{"compound": "PbThCl8", "space_group": "Cm", "method": "r2SCAN+rVV10", "volume [Å³ per atom]": 34.5}
{"compound": "BeCO3", "space_group": "Cc", "method": "PBE0", "volume [Å³ per atom]": 10.8}
{"compound": "Au3V", "space_group": "P4/mmm", "method": "LDA", "volume [Å³ per atom]": 15.6}
{"compound": "TaIrBa2Se6", "space_group": "R-3", "method": "r2SCAN+rVV10", "volume [Å³ per atom]": 25.1}
{"compound": "AgCaN", "space_group": "P4/mmm", "method": "r2SCAN", "volume [Å³ per atom]": 17.1}
{"compound": "Be2Ru", "space_group": "P-62m", "method": "r2SCAN", "volume [Å³ per atom]": 9.5}
{"compound": "Tl2PbSb2O5", "space_group": "Cm", "system": "no spin", "method": "vdW-DF-cx", "volume [Å³ per atom]": 20.0}
{"compound": "MgP4", "space_group": "P21/c", "method": "HSEsol", "volume [Å³ per atom]": 19.2, "experimental value": "volume = 19.46 Å³/atom (diffraction)"}